DFT results

Within HSE06 hybrid DFT, cubic NaVN2 (space group Fd-3m) is found to have a volume of 16.8 Å³/atom.
Within CAM-B3LYP, cubic KBaSb (space group F-43m) is found to have a volume of 47.1 Å³/atom.
tetragonal Ti3NbRu2 (space group P4/mmm) was studied in DFT-LDA, where its volume equals 14.6 Å³/atom.
Within r2SCAN meta-GGA, rhombohedral ordered Mg0.875Cd0.125O (space group R-3m) is found to have a volume of 9.7 Å³/atom.
hexagonal SiP (silicon monophosphide) (space group P6_3mc) was studied in r2SCAN+D3(BJ), where its volume equals 17.7 Å³/atom. In the lab, SiP (Cmc21) shows a volume of 20.64 Å³/atom (293 K, diffraction).
tetragonal Co4PdSi5 (space group P4/m) was studied in HSE06 hybrid DFT (remark: doubtful), where its volume equals 11.2 Å³/atom.
hexagonal PtCu6Al (space group P-6m2) was studied in DFT (PBEsol), where its volume equals 12.2 Å³/atom.
orthorhombic Ga5Al2N7 (space group Imm2) (Imm2 atomic arrangement with 29% mixed pairs) was studied in GFN1-xTB (tight binding), where its volume equals 12.8 Å³/atom.
Within PET-OMat-S (machine-learned potential), tetragonal ordered NiGe0.5Si0.5 (space group P4/nmm) is found to have a volume of 12.4 Å³/atom.
Within SevenNet-0 (machine-learned potential), tetragonal HfNbMn2 (space group P4/mmm) is found to have a volume of 15.0 Å³/atom.
tetragonal ZrNbCN (space group P4/mmm) was studied in DFT (PBEsol), where its volume equals 11.4 Å³/atom.
Within HSE03, Ti2AlRuN4 (space group P-6m2) is found to have a volume of 9.4 Å³/atom.